Calculated properties

ZnAl2Te4 in I-4 was studied in r2SCAN+rVV10, where its shear elastic modulus equals 23 GPa and its elastic modulus equals 56 GPa.

Within r2SCAN+rVV10, a neutral Te vacancy in Ca4Al2Sb2Te3 in R-3m is found to have a change in total cell magnetization due to one vacancy of 0.00 μB.

Within r2SCAN, the (0001) surface of TiW4C5 in P-6m2 is found to have a specific surface energy of 4.2 J m-2.

Within PBEsol, CaPuO4 in R-3m is found to have a density of 7.86 g/cm3, an energy above the convex hull of competing phases of -51 meV per atom and a total DOS at the Fermi energy of 1.04 per eV per atom.

Within r2SCAN, the (001) surface of scheelite-type LuVO4 in I41/a is found to have a VBM depth below vacuum of 7.7 eV.

ZnBe3Se4 in Pmm2 was studied in r2SCAN+rVV10, where its E_form equals -0.9 eV/atom.

Within r2SCAN, with faces that a learned potential relaxed and DFT didn't, ScAlW3O12 in P213 is found to have an energy of formation of a 5 nm nanocrystal based on surface slabs optimised with an ML potential instead of DFT of -2.583 eV/atom.

Within r2SCAN+rVV10, Na3(CO3)F in R-3c is found to have an E_form of -2.2 eV/atom.

Within r2SCAN+rVV10, NaNbS6 in Cc is found to have a compression modulus of 29 GPa.

Sc2RuGa (110) in Fm-3m was studied in r2SCAN, where its specific surface energy equals 1.5 J m-2.

Within r2SCAN, the (0001) surface of Tl5Ir3O14 in R-3m is found to have a specific surface energy of 1.1 J m-2.

KIr4Sb12 in Im-3 was studied in r2SCAN+rVV10, where its net magnetization equals 0.0 μB per atom.

SmPt2Ge in Pnma was studied in LDA, where its mean atomic volume equals 18 Å³ per atom.

Within r2SCAN, LBO (LiB3O5) in Pna21 is found to have a mean atomic volume of 9 Å³ per atom. Experimentally, it has a volume of 9.06 Å³/atom (298 K, diffraction).

AlB2-type VB2 in P6/mmm was studied in r2SCAN, where its shear elastic modulus equals 256 GPa and its elastic modulus equals 596 GPa. In the lab, it shows a Young's modulus of 510 GPa.

A neutral Ba-site vacancy (VBa) in BaAuSi in P213 (Ba-rich growth conditions) was studied in r2SCAN, where its formation energy equals 2.9 eV.

CsSc12Si2Te12 in P-3m1 was studied in r2SCAN+rVV10, where its compression modulus equals 62 GPa.

ordered AlSb0.5As0.5 (110) in Pmn21 was studied in r2SCAN+rVV10, where its specific surface energy equals 1.0 J m-2.

Li3Ca2PN4 in C2/m was studied in r2SCAN, where its E_form equals -1.0 eV/atom.

Within r2SCAN, Co6InSnC2 in Fm-3m is found to have a mean atomic volume of 11 Å³ per atom.

Within r2SCAN, Ru2GaAlGe in I4mm is found to have a net magnetization of 0.0 μB per atom.

NaNi2Ge2 (001) in I4/mmm was studied in RPBE (remark: relaxed again to a volume 9% larger than its try's), where its H adsorption energy (RPBE) equals 0.17 eV, its DFT-RPBE OH adsorption energy equals -0.39 eV and its RPBE adsorption energy difference ΔE_H − ΔE_OH equals 0.56 eV.

Co5Pt2 in C2/m was studied in r2SCAN, where its E_form equals -0.1 eV/atom.

Within r2SCAN, PdCu8Sn3 in Cmcm is found to have a shear elastic modulus of 41 GPa and an elastic modulus of 110 GPa.

Within r2SCAN, GdNb4Se8 in P63/mmc is found to have a mean atomic volume of 24 Å³ per atom.

ScIn5GaAl5TeS17 in P1 was studied in G0W0 with the Bethe-Salpeter equation (from r2SCAN), where its calculated optical band gap (G0W0-BSE) equals 3.25 eV, its lowest zero-momentum exciton energy EX (G0W0/BSE) equals 3.27 eV and its calculated Eb of the optical-gap exciton equals 0.31 eV.

CaSnTe2 in Cmcm was studied in HSE06+D3, where its net magnetization equals 0.0 μB per atom.

Within HSE06, BiW2S4Cl3 in P312 is found to have a calculated Eg of 1.9 eV.

KRu11O44(BrO3) in P1 was studied in optB86b-vdW, where its density equals 3.49 g/cm3 and its energy above the convex hull of competing phases equals 42 meV per atom.

RaSrWO5 in Pnma was studied in r2SCAN, where its compression modulus equals 91 GPa.

Within r2SCAN, Nb2Fe3Al3 in R-3m is found to have a shear elastic modulus of 94 GPa and an elastic modulus of 230 GPa.

Ba4P2S in I-42d was studied in r2SCAN, where its compression modulus equals 34 GPa.